First-principles data

| Compound | Space group | System | Functional | Volume per atom [Å3/atom] | measured |
|---|---|---|---|---|---|
| zinc-blende beryllium selenide | - | at 10 gigapascals | SOGGA11 | 15.4 | - |
| In3AlP3Sb | R3m | - | PBEsol | 26.2 | - |
| In5NP2As2 | No. 160 | at 3 gigapascals | HSEsol | 23.0 | - |
| InCu | No. 194 | - | SCAN | 18.3 | - |
| Sr4As2BrI | No. 166 | - | HISS | 34.6 | - |
| Ca2ScSe3 | No. 12 | - | HSE06 | 23.7 | - |
| LiTaO3 | Pm-3m | - | SOGGA | 12.1 | LiTaO3 (R3c): volume 10.56 Å³/atom (diffraction) |
| TaPt3 | No. 123 | - | LDA | 15.2 | TaPt3 (Pmmn): volume 15.39 Å³/atom (diffraction) |
| In2PbBr6 | No. 146 | - | vdW-DF-C09 | 30.3 | - |
| Zr3Ti6CN2 | No. 12 | - | LDA | 14.6 | - |
| Al4AsS3 | No. 139 | - | r2SCAN+rVV10 | 17.2 | - |
| ordered Sr0.25Ca0.75O | No. 221 | - | AM05 | 14.6 | - |
| Ga4PAs2Sb | No. 115 | - | GFN1-xTB (tight binding) | 24.8 | - |
| ScZrCu6 | No. 123 | - | r2SCAN+SOC | 14.6 | - |
| ordered LaAl0.5Ga0.5 | No. 6 | - | LDA | 26.6 | - |
| Be2Zn3SSe4 | R3m | at 2 GPa | PBEsol | 19.0 | - |